Within PBEsol, Ba2GeVS6 (space group P-3m1) is found to have an atomic volume of 22 Å³/atom.

Within rVV10, CaSn2ZnSe4 (space group P4mm) (at p = 2 GPa) is found to have an atomic volume of 26 Å³/atom.

ScB3N4 (space group Imm2) was studied in r²SCAN+D3(BJ), where its atomic volume equals 11 Å³/atom.

HfNb3Si4 (space group Pmmm) was studied in PBE, where its atomic volume equals 16 Å³/atom.

Within SCAN, PbS2 (space group I4/mcm) (+1% (100) biaxial strain) is found to have an atomic volume of 24 Å³/atom.

Ga2TeS (space group Ima2) was studied in PBEsol, where its atomic volume equals 23 Å³/atom.

Within CHGNet 0.3.0 (machine-learned potential), CoTa2O6 (space group C2/m) (-0.8% (001) biaxial strain) is found to have an atomic volume of 13 Å³/atom. As measured, unstrained CoTa2O6 (P42/mnm) has a volume of 11.43 Å³/atom (diffraction).

GeTiO3 (space group R-3) (-3% (0001) biaxial strain) was studied in vdW-DF2, where its atomic volume equals 15 Å³/atom.

Within PET-OMAD-S (machine-learned potential), LaAgO2 (space group R-3m) (-1% uniaxial strain along [0001]) is found to have an atomic volume of 19 Å³/atom.

Ta3W2Cr3N4 (space group P4mm) (-1.2% (001) biaxial strain) was studied in PBE, where its atomic volume equals 11 Å³/atom.

PbSrTi2O6 (space group Fm-3m) was studied in r2SCAN, where its atomic volume equals 12 Å³/atom.

HfTi3O8 (space group P-4m2) was studied in AM05, where its atomic volume equals 10 Å³/atom.